Within r²SCAN, the (112̄0) facet of Sr₂AsCl (R3̄m, rhombohedral) (t_film = 8.9 Å) is found to have an electron affinity χ of 2.3 eV.

Within HSE06, a (110) film of Mg2Sc3Ni2 (about 11 Å thick (on the ordered crystal's own axes), with Cd for the outermost Mg) is found to have a DOS within ~0.2 eV of E_F of 0.593 states/eV per atom, an electron spin polarization in an energy window around E_F of 9.79 % and a highest spin magnetic moment among all atomic sites of 0.590 Bohr magnetons.

Within HISS, the (101̄0) facet of hexagonal CoS (t_film = 14.3 Å) is found to have a DOS within ~0.2 eV of E_F of 0.335 states/eV per atom.

Within r²SCAN, the (010) facet of Rb₂Se₅ (C2/m, monoclinic) (t_film = 12.7 Å) is found to have a valence band maximum below the vacuum level of 4.5 eV.

The (100) facet of YCo₂Si₂ (I4/mmm, tetragonal) (t_film = 5.7 Å) was studied in HISS (remark: doubtful), where its DOS within ~0.2 eV of E_F equals 0.435 states/eV per atom.

Within r2SCAN0, Ru substituting for In in chalcopyrite CuInS2 (I-42d) (1 in 8) (remark: doubtful: the run may have ended in a false, metastable or unconverged electronic or spin state) is found to have a calculated largest gap near E_F of 0.324 eV and a calculated gap between the highest occupied and lowest unoccupied levels of 0.000 eV. When undoped CuInS2 (I-42d) is measured, the band gap is 1.5 eV (optical absorption and thermoreflectance).

Mg5Rh6Sn (Cmmm) was studied in MACE-MPA-0 (machine-learned potential), where its B_0 equals 118 GPa.

Substitutional Pb on the Ag site (Pb_Ag) in CsAgO (I4/mmm, tetragonal) (1 out of 12) was studied in r²SCAN, where its energy of substitution equals 0.3 eV.

Within SCAN+rVV10, Sr₂Ta₂O₇ (C2/m, monoclinic) is found to have a calculated largest gap near E_F of 4.922 eV and a calculated gap between the highest occupied and lowest unoccupied levels of 4.922 eV. When Sr2Ta2O7 (Cmcm) is measured, the band gap is 4.6 eV (powder).

A neutral S-site vacancy (V_S) (site 2 of 6) in TaWS₃Se (Pm, monoclinic) (24-atom cell, μ_i = μ_i(pure element)) was studied in r2SCAN+D3(BJ), where its E_f equals 3.2 eV.

A sheet of WMoS3Se was studied in HSE06, where its calculated E_gap equals 2.1 eV.

Within HSE06, Pb5S3Se2 (C2/m) is found to have a calculated E_gap of 0.8 eV.